thortveitite-type Mg$_2$P$_2$O$_7$ | SevenNet-0 (machine-learned potential) | formation energy: -2.58 eV per atom
IrO2 (P42/mnm), -1% uniaxial strain along [001] | PET-OMAD-S (machine-learned potential) | volume: 10.5 Å³ per atom; vs experiment: unstrained IrO2 (P42/mnm): volume = 10.68 Å³/atom (diffraction)
HfZrO$_4$ (#59), +1% [100] uniaxial strain | LDA | longest distance from Zr to its first shell of neighbours: 2.334 Å | mean transverse strain: -0.330 %
MoZr$_2$Se$_6$ (#12) | rVV10 (remark: not the ground state) | formation energy: -0.95 eV per atom
Na$_4$PtPd (#166) | PET-OMat-S (machine-learned potential) | volume: 27.0 Å³ per atom
1T-NbSe$_2$, (0001) biaxial strain, ε = -2% | GFN1-xTB (tight binding) (remark: without LO-TO splitting) | highest zone-center phonon: 282 cm⁻¹
Pb$_3$ZnSe$_4$ (#166) | PBE | volume: 27.1 Å³ per atom
Cr$_3$AlB$_4$ (#47) | PBEsol | formation energy: -0.49 eV per atom
Al$_2$NP (#156) | MACE-MPA-0 (machine-learned potential) (remark: without LO-TO splitting) | highest zone-center phonon: 642 cm⁻¹
LaCeCu2Sn2 (P-3m1) | PBE+D3 (remark: doubtful) | density of states within about 0.2 eV of the Fermi level: 1.204 states/eV per atom | spin polarisation near the Fermi level: 72.08 %
Mo$_2$IrCu (#25) | LDA | volume: 13.7 Å³ per atom
Sn$_2$Ge$_5$Si (#156), (0001) biaxial strain, ε = -0.8% | PBEsol | lattice constant a: 4.108 Å | lattice constant c: 13.68 Å | density: 5.221 g/cm³ | mean distance to the nearest neighbour: 2.487 Å | shortest distance from Ge to its first shell of neighbours: 2.421 Å | longest distance from Ge to its first shell of neighbours: 2.649 Å
zinc-blende AlAs, ε = -3% along [111], all other strain components zero | HSE06@PBE | computed smallest direct gap: 2.591 eV; vs experiment: unstrained AlAs (zincblende, F-43m): smallest direct gap = 3.0 eV
TiO$_2$ (#154) | HSE06 | computed band gap: 4.94 eV; vs experiment: TiO2 (phase not stated): band gap = 3.0 eV (298 K)
Fe$_2$Co$_3$Ni$_3$ (#115), (001) biaxial strain, ε = -0.5% | PET-OMat-S (machine-learned potential) | energy relative to the unstrained cell: 0.323 meV/atom | mean in-plane stress, positive in tension: -0.956 GPa
loellingite FeAs$_2$ | HSEsol | computed smallest direct gap: 1.390 eV
As$_2$S$_3$, freestanding sheet, -2% in-plane uniaxial strain perpendicular to the shortest lattice vector | PBEsol+D3 | computed band gap: 1.80 eV
cubic NbN | r2SCAN | density of states within about 0.2 eV of the Fermi level: 0.476 states/eV per atom
AuIn$_2$Sn$_2$Sb (#160), (0001) biaxial strain, ε = +1.2% | PET-MAD-S 1.6 (machine-learned potential) | volume: 27.8 Å³ per atom
beta-GaAlO$_3$ | WC (remark: doubtful: it includes the strain energy of another functional's geometry) | formation energy: -2.46 eV per atom
Fe2Ni (Fmmm) | PBE | computed band gap: 0.00 eV
Ga$_3$P$_2$As (#156) | r2SCAN | volume: 21.3 Å³ per atom
Fe2AsBr (P3m1), at 4 GPa | r2SCAN | density of states at the Fermi level: 0.512 states/eV per atom | mean Fermi velocity: 2.264 10⁵ m/s | spin polarisation near the Fermi level: -15.79 % | largest spin moment on one atom: 2.660 μB
La$_2$Ag$_4$AlGa (#166) | LDA | density of states within about 0.2 eV of the Fermi level: 0.411 states/eV per atom
Fe$_8$Co$_7$Ni (#123) | PBE | lattice constant a: 2.848 Å | lattice constant c: 22.73 Å | density: 8.270 g/cm³ | mean distance to the nearest neighbour: 2.461 Å | shortest distance from Ni to its first shell of neighbours: 2.472 Å | longest distance from Ni to its first shell of neighbours: 2.472 Å
Al$_4$NAs$_3$ (#25) | PBEsol | transverse speed of sound in a polycrystal: 3.449 km/s | elastic Debye temperature: 428.7 K
In$_3$GaSe$_3$S (#156), at p = 2 GPa | HSEsol | computed band gap: 1.26 eV
Sr$_2$ZrHfO$_6$ (#123) | optB88-vdW (remark: doubtful: it includes the strain energy of another functional's geometry) | formation energy: -3.72 eV per atom
GeSiN$_2$O (#8), (001) biaxial strain, ε = -3.6% | PET-MAD-S 1.6 (machine-learned potential) | energy relative to the unstrained cell: 30.89 meV/atom | mean in-plane stress, positive in tension: -11.11 GPa
GeSSe, sheet, on the lattice of SnSSe | HSE03 | electron affinity: 5.80 eV
Ga3AlN4 (P3m1) | PBEsol | elastic constant C33: 380.8 GPa | elastic constant C44: 94.19 GPa | Poisson's ratio (Hill average): 0.260 | Vickers hardness (empirical estimate): 16.55 GPa | longitudinal speed of sound in a polycrystal: 7.885 km/s | transverse speed of sound in a polycrystal: 4.489 km/s
In$_2$GaAlN$_4$ (#156) | PET-MAD-S 1.6 (machine-learned potential) | volume: 13.2 Å³ per atom